Simulation summary

| compound | symmetry | case | theory | result | measured |
|---|---|---|---|---|---|
| trigonal MgCd3SeTe3 | P3m1, No. 156 | -0.75% uniaxial strain parallel to [11-20] | HSE | calculated smallest direct gap 1.383 eV; energy relative to the unstrained cell 0.238 meV/atom; uniaxial stress, positive in tension -0.305 GPa | - |
| monoclinic lead niobium oxide (PbNb2O6) | C2/m, No. 12 | - | ωB97X | calculated smallest direct gap 9.037 eV | - |
| orthorhombic Cd3SSe2 | Cmc2_1, No. 36 | - | HISS | calculated smallest direct gap 2.238 eV | - |
| trigonal hafnium tin sulfide (HfSnS4) | P3m1, No. 156 | +4.5% uniaxial strain parallel to [1-100] | SCAN0 | calculated smallest direct gap 3.542 eV | - |
| orthorhombic LaTaN2O | Fmm2, No. 42 | - | B3PW91 | calculated smallest direct gap 2.946 eV | LaTaN2O (alloy, Imma): band gap = 2.0 eV (optical measurement) |
| trigonal lanthanum scandium copper oxide (LaScCu2O4) | P-3m1, No. 164 | - | AM05 | calculated smallest direct gap 2.290 eV | - |
| 4H-SiC | P6_3mc, No. 186 | -1% isotropic strain within the (10-10) plane | HSE03 | calculated smallest direct gap 4.144 eV | unstrained SiC (3C, F-43m): smallest direct gap = 6.0 eV (298 K) |
| Cs2AgBiBr6 double perovskite | - | - | HSE06@PBE | calculated smallest direct gap 3.243 eV | Cs2AgBiBr6 (Fm-3m): smallest direct gap = 2.5 eV (film, optical absorption) |